First-principles data

We ran DFT-r2SCAN on IrAlSi (space group Pbca, orthorhombic) and found that its magnetic moment is 0.00 Bohr magnetons per atom.
When a substitutional phosphorus impurity at the sulfur site in Si2H2S3 (space group Pnma, orthorhombic) is calculated with the study of a defect (r²SCAN+rVV10, against HSE06's band edges), the ΔE_f of the defect at midgap under optimal growth conditions for its formation is 1.38 eV.
We ran r²SCAN+D4 on Ga8Sb3Se8 (space group P-3) and found that its density is 4.93 g/cm3 and its decomposition energy ΔE_d (compound minus competing phases) is 28 meV atom⁻¹.
We ran DFT-r2SCAN on ErTmAu2 (space group Fm-3m, cubic) and found that its formation energy from the elements is -0.97 eV atom⁻¹.
When Zn5S3F4 (space group P-4m2, tetragonal) is calculated with r²SCAN+rVV10, the G-modulus is 20 GPa and the elastic modulus is 56 GPa.
When Sr2HfTiO6(2 1 -1) (space group P21/c, monoclinic) is calculated with DFT-r2SCAN, the ionisation energy is 6.35 eV.
When LaTaO4 (space group P2/c, monoclinic) is calculated with DFT-r2SCAN, the ε_s is 16.7. Experiment gives LaTaO4 (monoclinic P21/c) a static permittivity of 21.2 (ceramic, 300 K, infrared reflectivity fit).
When CsSiF5 (space group P212121) is calculated with r²SCAN+rVV10, the formation energy from the elements is -3.45 eV atom⁻¹.
When the (010) surface of Sr3WN4 (space group Pmn21) (atoms: as cut) is calculated with r²SCAN+rVV10, the ionisation energy I at the semilocal level is 2.96 eV and the depth of the conduction band minimum below the vacuum level in semilocal DFT is 0.54 eV.
When CrNbO (space group P4/nmm, tetragonal) is calculated with DFT-r2SCAN, the volume per atom is 11.8 Å3/atom.
When BaZn3S4(10-14) (space group P3121, trigonal) is calculated with r²SCAN+rVV10, the E_surf is 0.72 J m⁻².
We ran r²SCAN+rVV10 on RhBi3(3 1 0) (space group Im-3, cubic) and found that its E_surf is 0.96 J m⁻².
When Hf2Ta4C5 (space group C2) is calculated with DFT-r2SCAN, the formation energy from the elements is -0.85 eV atom⁻¹.
We ran DFT-r2SCAN on HfZrFe4Si2(1 1 2) (space group P4/mmm, tetragonal) (ISPIN = 1) and found that its E_surf is 2.50 J m⁻².
We ran r²SCAN+D4 on Bi2Ge3Se6 (space group Cm, monoclinic) and found that its volume per atom is 25.9 Å3/atom.
When interstitial H in Be2GeSiAs4 (space group P21) is calculated with r²SCAN+rVV10, against HSE06's band edges, the donor depth below E_c is 0.83 eV, the acceptor level position above E_v is 0.41 eV, the ionisation energy of the defect's deepest level with respect to the closer band edge is 0.41 eV and the formation energy of interstitial H⁺ with the Fermi level at the valence band maximum is 1.62 eV.